Computed values

r2SCAN meta-GGA run on NaHClBr (Cm, No. 8), biaxial ε_∥ = +1.5%, (100) plane (remark: doubtful: two programs disagree under PBEsol) finished: minimum first-shell coordination distance d_min of Cl = 1.427 angstrom, maximum first-shell Cl–neighbour separation r_max = 1.427 angstrom
HSE06 hybrid DFT run on YSc₂AlN₄ (R-3m, No. 166), biaxial ε_∥ = -0.8%, (10-10) plane finished: lattice parameter along the a axis = 3.186 angstrom, lattice parameter c = 30.75 angstrom, density ρ = 4.859 g/cc, average nearest-neighbor distance ⟨d_NN⟩ = 2.205 angstrom, minimum first-shell coordination distance d_min of Al = 2.129 angstrom, maximum first-shell Al–neighbour separation r_max = 2.174 angstrom
DFT (PBEsol) run on Nb₂Pd₃ (Immm, No. 71), +1.5% uniaxial strain parallel to [010] finished: electronic density of states near the Fermi level (within about 0.2 eV) = 0.711 states/eV per atom, strain energy E_s = 1.959 meV atom⁻¹, uniaxial stress (+ tensile, − compressive) = 2.648 GPa
MS1 run on Bi₂AsP₅S₁₂ (Pm, No. 6) (remark: doubtful: it includes the strain energy of another functional's geometry) finished: formation energy per atom = 0.00 eV atom⁻¹
PET-MAD-S 1.6+D3(BJ) (machine-learned potential) run on ordered In₁.₅Ga₀.₅NAs (Cm, No. 8), biaxial ε_∥ = -1%, (010) plane (remark: without LO-TO splitting) finished: ω_max(Γ) = 554 1/cm
vdW-DF2 run on RuIrGe₂ (Pmc2₁, No. 26) finished: electronic density of states near the Fermi level (within about 0.2 eV) = 0.614 states/eV per atom
r2SCAN meta-GGA run on LiInS₂ (P3m1, No. 156) finished: volume per atom = 20.4 Å3/atom; vs expt.: LiInS2 (Pna21): volume = 22.43 Å³/atom (diffraction)
r2SCAN meta-GGA run on ordered SnS₀.₂₅Se₀.₂₅Te₀.₅ (R-3m, No. 166), at a pressure of 6 GPa (remark: without LO-TO splitting) finished: ω_max(Γ) = 213 1/cm
Stillinger-Weber (force field) run on Zn₇SeS₅Te (Cm, No. 8) finished: volume per atom = 21.7 Å3/atom
HSE06+D3(BJ) run on ordered WSe₀.₅STe₀.₅ (P1, No. 1) finished: hole effective mass m_h* harmonically averaged over directions = 0.717 m0, Voigt–Reuss–Hill shear modulus = 52.39 GPa, Young's modulus (Voigt–Reuss–Hill average) = 126.3 GPa, Γ-point frequency of the computational cell's topmost phonon branch = 423.6 1/cm, mixing energy relative to W₂S₃Te and W₂Se₃Te in the Cm structure = 4.770 meV atom⁻¹, Poisson's ratio (Voigt–Reuss–Hill average) = 0.206
optB88-vdW run on BaVNiP₂ (I-4m2, No. 119), biaxial ε_∥ = -0.8%, (110) plane finished: magnetic moment per atom = 0.19 Bohr magnetons per atom
HSE06 hybrid DFT run on MoPd₆Al (P4/mmm, No. 123) finished: formation energy per atom = -0.43 eV atom⁻¹